Calculated properties

BN (space group P-6m2, hexagonal) by GFN1-xTB (tight binding) (remark: doubtful) → directionally averaged hole effective mass (harmonic mean) 1.854 m_0
MgHgS2 (space group P-4m2), -3% uniaxial strain along [001], other dimensions held by MS2 → directionally averaged hole effective mass (harmonic mean) 0.428 m_0, strain energy E_s 4.990 meV atom⁻¹, applied uniaxial stress (σ > 0 for tension) -2.041 GPa
β-PbF2 by optB88-vdW (remark: doubtful) → directionally averaged hole effective mass (harmonic mean) 5.219 m_0
stishovite (SiO2) (space group P42/mnm) by DFT-LDA → directionally averaged hole effective mass (harmonic mean) 1.202 m_0, shear modulus (VRH average) 220.5 GPa, VRH Young's modulus 536.0 GPa, second-order elastic constant C11 452.6 GPa, second-order elastic constant C12 226.7 GPa; vs measured: shear modulus = 220 GPa (stishovite, 298 K, Voigt-Reuss-Hill average), Young's modulus = 536.2 GPa (single crystal, Hill average of measured single-crystal constants), C11 = 453 GPa (stishovite (rutile structure), 298 K), C12 = 199 GPa (single crystal, Brillouin scattering)
2H-SiGe, under biaxial strain of -2.4% in the (0001) plane by GFN1-xTB (tight binding) → directionally averaged hole effective mass (harmonic mean) 0.282 m_0, strain energy E_s 14.57 meV atom⁻¹, mean in-plane stress (negative in compression) -4.357 GPa
ScAlN2 (space group R3m, rhombohedral), -1.6% strain applied along the [1-100] axis by DFT (PBEsol) (remark: doubtful) → directionally averaged hole effective mass (harmonic mean) 2.133 m_0
KLiTe (space group P4/nmm) by vdW-DF-C09 (remark: doubtful) → directionally averaged hole effective mass (harmonic mean) 0.622 m_0
BPSe4 (space group I-4, tetragonal) by BLYP (remark: doubtful) → directionally averaged hole effective mass (harmonic mean) 0.487 m_0
K2Te (space group Fm-3m, cubic), +1% strain applied along the [001] axis by WC (remark: doubtful) → directionally averaged hole effective mass (harmonic mean) 8.486 m_0
β-SiC, under biaxial strain of +3% in the (110) plane by DFT (PBE) → directionally averaged hole effective mass (harmonic mean) 0.489 m_0, strain energy E_s 29.27 meV atom⁻¹, mean in-plane stress (negative in compression) 14.75 GPa; vs measured: unstrained SiC (3C, F-43m): hole mass = 0.45 m_e
GaAl3N4 (space group I-42m, tetragonal), -4.5% biaxial strain in (100), no Poisson relaxation by GLLB-SC (remark: doubtful) → directionally averaged hole effective mass (harmonic mean) 0.656 m_0
Zn2STe (space group P-4m2), +3.6% biaxial strain in the (001) plane, other dimensions held by optB86b-vdW → directionally averaged hole effective mass (harmonic mean) 0.216 m_0
zinc-blende ZnS, 3 GPa by DFT (PBEsol) → directionally averaged hole effective mass (harmonic mean) 0.356 m_0; vs measured: ZnS (zincblende, F-43m) at ambient pressure: hole mass = 0.59 m_e (300 K)
hexagonal Na3Sb by rSCAN → directionally averaged hole effective mass (harmonic mean) 0.312 m_0
ScAgSe2 (space group P-3m1), +0.75% biaxial strain in the (0001) plane by rev-vdW-DF2 → directionally averaged hole effective mass (harmonic mean) 0.265 m_0, strain energy E_s 0.828 meV atom⁻¹, mean in-plane stress (negative in compression) 0.807 GPa
CaZn2P2 (space group P-3m1, trigonal) by revPBE → directionally averaged hole effective mass (harmonic mean) 0.230 m_0
Al2PSb (space group P-4m2), +0.75% uniaxial strain along [001] by WC → directionally averaged hole effective mass (harmonic mean) 0.234 m_0
GaBP2 (space group P3m1) by WC (remark: doubtful: the gap is so narrow that the bands may be inverted) → directionally averaged hole effective mass (harmonic mean) 0.316 m_0
InAlPAs (space group Pmm2, orthorhombic), under biaxial strain of -0.5% in the (001) plane by r2SCAN+D4 → directionally averaged hole effective mass (harmonic mean) 0.231 m_0, strain energy E_s 0.420 meV atom⁻¹, mean in-plane stress (negative in compression) -0.550 GPa
SrF2 (space group Fm-3m, cubic), at the lattice parameters of HgF2 by DFT (r2SCAN) (remark: doubtful) → directionally averaged hole effective mass (harmonic mean) 2.016 m_0
HfSiC2 (space group P3m1, trigonal), under biaxial strain of +0.8% in the (0001) plane by TASK → directionally averaged hole effective mass (harmonic mean) 1.584 m_0
InGaAlP3 (space group P3m1, trigonal) by DFT (PBEsol) → directionally averaged hole effective mass (harmonic mean) 0.236 m_0, shear modulus (VRH average) 41.94 GPa, VRH Young's modulus 106.7 GPa, second-order elastic constant C11 139.4 GPa, second-order elastic constant C12 48.31 GPa
zincite (ZnO), 6 GPa by GLLB-SC → directionally averaged hole effective mass (harmonic mean) 0.700 m_0; vs measured: ZnO (P63mc) at ambient pressure: hole mass = 0.59 m_e (overall value)
KO3Br (space group R3m) by DFT (r2SCAN) → directionally averaged hole effective mass (harmonic mean) 1.458 m_0
CsAu (space group Pm-3m), -2.4% uniaxial strain along [001] by DFT (PBE) → directionally averaged hole effective mass (harmonic mean) 0.145 m_0
B1 CaS, +1.2% strain applied along the [001] axis by PBE+D3(BJ) → directionally averaged hole effective mass (harmonic mean) 0.492 m_0, strain energy E_s 1.321 meV atom⁻¹, applied uniaxial stress (σ > 0 for tension) 1.544 GPa
wurtzite AlN (space group P63mc), +3% uniaxial strain along [11-20] by DFT-LDA → directionally averaged hole effective mass (harmonic mean) 0.665 m_0
ZnGeN2 (space group R-3m, rhombohedral), under biaxial strain of -1.2% in the (0001) plane by mBJ → directionally averaged hole effective mass (harmonic mean) 0.706 m_0
T2-MgAl2C2 (space group P-3m1, trigonal) by SCAN → directionally averaged hole effective mass (harmonic mean) 0.597 m_0
Sc2GaN3 (space group Immm, orthorhombic) by DFT (PBEsol) → directionally averaged hole effective mass (harmonic mean) 0.441 m_0, shear modulus (VRH average) 128.5 GPa, VRH Young's modulus 320.9 GPa, isotropic Poisson ratio (VRH) 0.249, longitudinal sound velocity v_l (polycrystalline) 8.556 km s⁻¹
BaSb2O6 (space group P-31m, trigonal) by AM05 (remark: doubtful) → directionally averaged hole effective mass (harmonic mean) 3.149 m_0
cubic diamond (C), +2% biaxial strain in (001), no Poisson relaxation by GFN1-xTB (tight binding) → directionally averaged hole effective mass (harmonic mean) 0.423 m_0, strain energy E_s 17.73 meV atom⁻¹, mean in-plane stress (negative in compression) 24.53 GPa; vs measured: C (diamond, Fd-3m): hole mass = 1.1 m_e (single crystal, effective mass from Hall data, natural p-type, Hall measurements)